Calculated properties

| formula | symmetry | case | functional | remark | result | lab value |
|---|---|---|---|---|---|---|
| γ-TiCu | - | +1.5% biaxial strain parallel to (110), zero out-of-plane strain | DFT (PBEsol) | - | density of states within about 0.2 eV of the Fermi level 0.616 states/eV per atom; mean Fermi velocity 3.755 10⁵ m/s; energy relative to the unstrained cell 6.015 meV/atom; mean in-plane stress, positive in tension 4.791 GPa | - |
| In3AlP4 | P-4m2 | on the lattice of Ga3AlP4 | DFT (PBEsol) | - | lowest optical phonon at the zone centre (negative if imaginary) -25.41 cm⁻¹; mean electronic relative permittivity 9.579; long-wavelength refractive index (mean over directions) 3.095 | - |
| Pb2GeSi | C2/m | - | r2SCAN meta-GGA | - | density 6.973 g/cm³; mean distance to the nearest neighbour 2.553 Å; lattice constant a 7.894 Å; lattice constant b 9.027 Å; lattice constant c 6.887 Å; β of the conventional cell 90.25 ° | - |
| Y2SeTe2 | P-6m2 | - | DFT (PBE) | - | volume 36 Å³ per atom | - |
| orthorhombic Cu3AsS4 | - | - | DFT (PBEsol) | - | longest distance from Cu to its first shell of neighbours 2.279 Å | - |
| ScTlS2 | P63/mmc | +2% biaxial strain parallel to (10-10), zero out-of-plane strain | HSE06 hybrid DFT | - | calculated smallest direct gap 2.793 eV | - |
| Al2AsNO8 | P222 | - | PBE+D3 | doubtful: it includes the strain energy of another functional's geometry | formation energy -1.2 eV per atom | - |
| lacunar spinel Mo4GaSe8 | - | - | DFT (PBEsol) | - | volume 20 Å³ per atom | volume = 20.28 Å³/atom (300 K, diffraction) |
| Sr2HfTiO6 | Pmm2 | - | DFT (PBEsol) | - | mean electron effective mass 1.69 electron masses | - |
| BaSrTi2O6 | P4/mmm | - | DFT (PBEsol) | - | mean electron effective mass 0.54 electron masses | - |
| zinc blende ZnS | - | shear strain of +1.2% between the [001] and [110] directions | DFT (PBEsol) | - | energy relative to the unstrained cell 0.415 meV/atom; shear stress 0.582 GPa | - |
| SnPbO2 | P4mm | (001) biaxial strain, ε = -4.5% | PBE+D3(BJ) | - | lattice constant a 3.742 Å; lattice constant c 5.103 Å; density 8.316 g/cm³; mean distance to the nearest neighbour 2.212 Å; shortest distance from Sn to its first shell of neighbours 2.173 Å; longest distance from Sn to its first shell of neighbours 2.173 Å | - |